First-principles data

With PET-OMat-S (machine-learned potential), we obtain for C (R-3m) (initially R-3m, polymorph 1) (remark: doubtful: it includes the strain energy of another functional's geometry) an energy difference ΔE with respect to the P63/mmc phase of -3.11 meV/atom. Calculations on Ag (C2/m) (under biaxial strain of -1.2% in the (001) plane) with MS2 yield a computed energy gap of 0.0 eV. In the lab, unstrained Ag (Fm-3m) shows a band gap of 0 eV (a metal, no gap). With MACE-MPA-0 (machine-learned potential), we obtain for HfZr2S6 (I4/mmm) a volume per atom of 20 Å3/atom. With GGA-PBE, we obtain for Na3ClI2 (P-3m1) (-1.5% biaxial strain in the (0001) plane) a min. optical phonon freq. at Γ (imag. as negative) of 44.19 cm-1 and an average ε∞ of 3.139. Calculations on VN (P6_3/mmc) (under biaxial strain of -1% in the (0001) plane) with GGA-PBEsol yield a min. optical phonon freq. at Γ (imag. as negative) of 298.6 cm-1. With HSE06@PBE, we obtain for an isolated sheet of GeSb2Te4 (both in-plane lattice constants changed by -0.75%) (remark: doubtful) a conduction band minimum below the vacuum level of 3.8 eV. Calculations on In3GaP4 (P-43m) with PET-OMat-S (machine-learned potential) yield a ΔHf of -0.3 eV atom⁻¹. With GGA-PBE, we obtain for Fe3O5 (Amm2) a longest center-to-vertex distance in the O coordination polyhedron of 2.115 Å. With GGA-PBEsol, we obtain for Co5Ni2SiGe3 (P-6m2) (at 6 GPa) a relative volume variation of -2.773 %. With PET-MAD-S 1.6 (machine-learned potential), we obtain for CaPd2As2 (I4/mmm) a ΔHf of -0.8 eV atom⁻¹. Calculations on Al3As2Sb (Cm) with r²SCAN (remark: doubtful) yield a hole effective mass (harmonic mean over directions) of 0.395 mₑ. With PET-OMAD-S (machine-learned potential), we obtain for W4N3 (I4/mmm) a volume per atom of 11 Å3/atom. Calculations on MnP4 (I4/mmm) (input symmetry Immm) with GGA-PBE (remark: not the ground state; doubtful: it includes the strain energy of another functional's geometry) yield an energy difference ΔE with respect to the I4/mmm phase of 0.71 meV/atom. With GGA-PBEsol, we obtain for TaW3C2N2 (Pmm2) (under biaxial strain of +1% in the (001) plane) a lattice parameter along the a axis of 2.935 Å, a b of 5.719 Å, a c of 4.997 Å, a density of 15.53 g/cm³, an average nearest-neighbor distance ⟨dNN⟩ of 2.189 Å and a min. N–1NN distance of 2.180 Å. With PW91, we obtain for PdNi3GeSi3 (Pm) (remark: doubtful: it includes the strain energy of another functional's geometry) a ΔHf of -0.4 eV atom⁻¹. Calculations on CaSrZr2O6 (P4/mmm) with GGA-PBEsol yield a density of 4.832 g/cm³, an average nearest-neighbor distance ⟨dNN⟩ of 2.228 Å, a lattice parameter along the a axis of 5.823 Å, a c of 4.117 Å and an average distance from the Zr site to its 6 nearest neighbors of 2.059 Å. Calculations on CuCo2O4 (R3m) (under uniaxial strain of +1% in the [0001] direction) with MACE-MPA-0 (machine-learned potential) yield an energy relative to the unstrained structure of 0.530 meV/atom and a uniaxial stress (tension positive) of 1.703 GPa. With LDA, we obtain for VPtSi (F-43m) a volume per atom of 16 Å3/atom. With HSE03, we obtain for Na2S (Pnma) a computed energy gap of 3.0 eV. Calculations on γ-Ni (pressurized to 3 GPa) with r²SCAN yield a DOS within ~0.2 eV of EF of 1.256 states/eV per atom, an average vF of 3.484 10⁵ m/s, a spin polarization near the Fermi level of -77.44 % and a largest on-site spin moment of 0.741 μ_B. Experiment gives Ni (fcc, Fm-3m) at ambient pressure an ordered moment of 0.6 μB (for Ni, 0 K, neutron diffraction). With GFN1-xTB (tight binding), we obtain for In5GaN6 (P31m) (+3% strain along [1-100], no Poisson relaxation) an energy relative to the unstrained structure of 5.604 meV/atom and a uniaxial stress (tension positive) of 3.578 GPa. Calculations on hexagonal HfB2 (under biaxial strain of +2.4% in the (0001) plane) with LDA yield a volume per atom of 10 Å3/atom. As measured, unstrained HfB2 (P6/mmm) has a volume of 9.90 Å³/atom (diffraction). Calculations on zinc-blende SiC (under biaxial strain of -1.5% in the (111) plane) with GFN1-xTB (tight binding) yield a volume per atom of 11 Å3/atom. Experimentally, unstrained SiC (F-43m) has a volume of 10.35 Å³/atom (diffraction). With GGA-PBE, we obtain for GeSi2N4 (Cc) (-1% biaxial strain in the (001) plane) a volume per atom of 10 Å3/atom.